| Formula | Space group | Case | Functional | Remark | Highest-frequency Γ mode without LO–TO splitting [1/cm] | experiment |
|---|---|---|---|---|---|---|
| CaBaAsI | Pmm2 | - | DFT-PBE | without LO-TO splitting | 224 | - |
| NbZrPb2O6 | P4/mmm | - | MACE-MPA-0 (machine-learned potential) | without LO-TO splitting | 615 | - |
| TiCo | Pm-3m | on the lattice of CoFe | DFT-PBEsol | doubtful; without LO-TO splitting | 298 | - |
| TiZrBa2O6 | Fm-3m | - | DFT-PBEsol | without LO-TO splitting | 779 | - |
| Al2MgO4 | Imma | - | DFT-PBE | without LO-TO splitting | 735 | Al2MgO4 (cubic spinel, Fd-3m): highest zone-centre phonon 768 cm⁻¹ (single crystal, confocal Raman) |
| HfN | P6_3/mmc | -3% biaxial strain in the (0001) plane, other dimensions held | DFT-PBE | without LO-TO splitting | 678 | - |
| SnMn2CdO6 | P-3m1 | - | PET-OMat-S (machine-learned potential) | without LO-TO splitting | 729 | - |
| Sr2H2ClBr | P4mm | at 4 GPa | DFT-PBEsol | without LO-TO splitting | 999 | - |
| tetrataenite (FeNi) | - | -1.5% biaxial strain in the (100) plane | SevenNet-l3i5 (machine-learned potential) | without LO-TO splitting | 250 | - |
| orthorhombic InS | Pnnm | at 3 GPa | DFT-PBEsol | without LO-TO splitting | 315 | InS (Pnnm) at ambient pressure: highest zone-centre phonon 317.6 cm⁻¹ (single crystal, 300 K, Raman scattering) |
| WSTe | - | two-dimensional (2D) nanosheet, -1% biaxial strain in its plane | DFT-PBE | without LO-TO splitting | 388 | - |
| GdBiV2O8 | I-4m2 | - | MACE-MPA-0 (machine-learned potential) | without LO-TO splitting | 858 | - |
| GaTa | Cmmm | - | MACE-MPA-0 (machine-learned potential) | without LO-TO splitting | 196 | - |
| TaLiO3 | Cmcm | - | DFT-PBEsol | without LO-TO splitting | 878 | - |
| AgAuNi2In8 | P422 | - | PET-OMat-S (machine-learned potential) | without LO-TO splitting | 185 | - |
| GeSi3 | C2 | -4.5% biaxial strain in the (001) plane, other dimensions held | DFT-PBEsol | without LO-TO splitting | 573 | Si0.75Ge0.25 (diamond-type random alloy, Fd-3m): highest zone-centre phonon 502 cm⁻¹ (film, 300 K, Raman scattering) |
| TaTi2YO8 | I-4m2 | - | MACE-MPA-0 (machine-learned potential) | without LO-TO splitting | 876 | - |
| mixed-valence perovskite AuCsCl3 | - | +0.8% uniaxial strain along [001] | DFT-PBEsol | without LO-TO splitting | 332 | - |
| Ti3C2Ta | P6_3/mmc | - | DFT-PBEsol | without LO-TO splitting | 676 | - |
| MnLi2N2 | P-3m1 | - | PET-OMat-S (machine-learned potential) | without LO-TO splitting | 670 | - |
| Na2HCl | R-3m | +3% biaxial strain in the (0001) plane, other dimensions held | DFT-PBEsol | without LO-TO splitting | 616 | - |
| ZnMgSeTe | Pmm2 | +1.5% biaxial strain in the (001) plane, other dimensions held | DFT-PBEsol | without LO-TO splitting | 272 | - |
| In2GaAs3 | I-4m2 | -2.4% biaxial strain in the (001) plane | DFT (LDA) | without LO-TO splitting | 254 | - |
| NbTaK2O6 | P4/mmm | +4.5% uniaxial strain along [100], other dimensions held | PET-OMat-S (machine-learned potential) | without LO-TO splitting | 772 | - |